DFT results

crystal & space group & system & theory & remark & result & experiment \\
\hline
PbThO$_{4}$(100) surface & P2$_{1}$/c, No. 14 & - & r2SCAN+rVV10 & about 1.0 eV more on a face of like energy & IE (semilocal DFT) 6.02 eV; electron affinity E$_{ea}$ calculated with a semilocal XC functional 4.36 eV & - \\
Bi$_{5}$TiSi$_{5}$BO$_{21}$ & P1, No. 1 & - & B3LYP & - & calculated VBM–CBM gap 4.26 eV & - \\
YWN3 & Ia-3 & - & a learned potential, on a structure that the potential relaxed and DFT didn't & - & MLIP-relaxed volume (no DFT relaxation) 13.19 Å3/atom; E$_{f}$ (MLIP energy and geometry, not DFT-relaxed) -0.980 eV per atom; MLIP energy above competing phases (MLIP-relaxed structure, no DFT relaxation) 40 meV/atom & - \\
Hf$_{5}$Pt$_{2}$Cu$_{3}$In$_{3}$Sn$_{2}$ & C2, No. 5 & - & r2SCAN+rVV10 & - & atomic volume 20.1 Å3/atom & - \\
BaReSbO7 & R-3 & - & DFT-r2SCAN & - & surface energy weighted by Wulff facet area fractions 0.31 J/m^2; Wulff area fraction of the main facet family 55 %; ECS flatness 2.49; elongation of the Wulff shape 1; sphericity of the equilibrium crystal shape 0.79; E$_{form}$ (5 nm NP) -2.058 eV per atom & - \\
HoIr & Pm$\bar{3}$m, No. 221 & neutral Ho vacancy, holmium-rich environment & DFT-r2SCAN & - & ΔE$_{f}$ 4.37 eV & - \\
CsRbS$_{4}$ & I$\bar{4}$2d, No. 122 & - & r2SCAN+rVV10 & - & density ρ 2.88 g/cm³; E$_{compound}$ − E$_{competing}$ phases 33 meV/atom; cohesion energy 3.15 eV per atom & - \\
Cu$_{5}$InSi$_{2}$Se$_{8}$ & C2, No. 5 & - & r2SCANh & - & formation energy from the elements -0.46 eV per atom & - \\
Pt$_{2}$Bi$_{3}$(0001) surface & R$\bar{3}$c, No. 167 & slab: large & RPBE & - & RPBE-calculated hydrogen adsorption energy ΔE_H* 0.35 eV; E$_{ads}$ of OOH (RPBE) 3.95 eV; ΔE(*H) − ΔE(*OOH) (GGA-RPBE) -3.59 eV & - \\
magnesium aluminium oxide (MgAl$_{2}$O$_{4}$) & P3m1, No. 156 & - & DFT-HSE06 & - & calculated VBM–CBM gap 6.01 eV & - \\
Cs$_{8}$(NO$_{2}$)(N$_{3}$)$_{7}$ & P4$_{2}$cm, No. 101 & - & DFT-HSE06 & - & calculated VBM–CBM gap 4.29 eV & - \\
B1 yttrium(III) nitride & - & - & DFT-HSE06 & - & magnetization M 0.00 Bohr magnetons per atom & - \\
CsNb12C8Se8 & P-3m1 & - & DFT-r2SCAN & - & bulk elastic modulus 59 GPa & - \\
MgTe & F-43m & - & DFT-r2SCAN & - & atomic volume 33.8 Å3/atom & MgTe (P63mc): volume = 33.00 Å³/atom (diffraction) \\
NaAlGeSe$_{4}$ & I222, No. 23 & - & r2SCAN+rVV10 & - & magnetization M 0.00 Bohr magnetons per atom & - \\
Ca2ZnAl2Si3 & P3m1 & - & DFT-r2SCAN & - & atomic volume 21.1 Å3/atom & - \\